[DFT (LDA)] In4ISe2S [Cm]: ΔEf = -0.40 eV atom⁻¹
[DFT-PBE] lithium metatitanate (Li2TiO3) [C2/c], -2.4% biaxial strain in the (001) plane: cell volume per atom = 8.5 Å3/atom
[DFT (LDA)] EuTiO3 [I4/mcm], +1.2% biaxial strain in the (001) plane: a = 5.433 Å, c lattice constant = 7.715 Å, volumetric mass density = 7.229 g/cm^3, average nearest-neighbour interatomic distance = 2.049 Å, d_min(O–first shell) = 1.929 Å, longest O bond length in the first coordination shell = 1.956 Å; vs experiment: unstrained EuTiO3 (perovskite type, Pm-3m): density = 6.952 g/cm³ (X-ray cell volume); unstrained EuTiO3 (tetragonal perovskite, I4/mcm): a = 5.512, c = 7.816 Å (100 K, synchrotron powder XRD)
[DFT-PBEsol] B2 MgAg: a = 3.283 Å, volumetric mass density = 6.203 g/cm^3, average nearest-neighbour interatomic distance = 2.843 Å, d_min(Ag–first shell) = 2.843 Å, longest Ag bond length in the first coordination shell = 2.843 Å; vs experiment: a = 3.313 Å (295 K), density = 6.05 g/cm³ (beta', single crystal, 250 K)
[DFT-r2SCAN] B2 cobalt aluminide, on the lattice of CoFe: net magnetic moment μ = 0.03 Bohr magnetons per atom
[DFT-PBEsol] BFN (Ba2FeNbO6) [P4/mmm], +3% uniaxial strain along [100], other dimensions held (remark: not the ground state): net magnetic moment μ = 0.41 Bohr magnetons per atom
[GFN1-xTB (tight binding)] niobium tungsten molybdenum sulfide (NbWMo2S8) [P-6m2], at 1.5 GPa: cell volume per atom = 16.7 Å3/atom
[DFT-PBEsol] AlBN2 [P3m1], -3.6% biaxial strain in the (0001) plane, other dimensions held: average nearest-neighbour interatomic distance = 1.612 Å, d_min(Al–first shell) = 1.764 Å, longest Al bond length in the first coordination shell = 1.867 Å
[DFT-r2SCAN] Cs2Sn2Br3I3 [Cmmm], -1% uniaxial strain along [100]: strain-induced change in total energy = 0.594 meV atom⁻¹, longitudinal stress in uniaxial tension (+) or compression (−) = -0.441 GPa
[rev-vdW-DF2] molybdenum rhenium tin sulfide (MoReSn2S8) [Pmm2], +1% uniaxial strain along [001]: density of states within about 0.4 eV of the Fermi energy = 0.348 states/eV per atom, strain-induced change in total energy = 0.718 meV atom⁻¹, longitudinal stress in uniaxial tension (+) or compression (−) = 1.118 GPa
[MACE-MPA-0 (machine-learned potential)] Li2TaSbO6 [R-3]: softest optical mode frequency at q = 0 (negative if unstable) = -75.03 cm^-1
[PBE+U] rubidium cobalt manganese fluoride (RbCoMnF6) [C2/m]: net magnetic moment μ = 0.33 Bohr magnetons per atom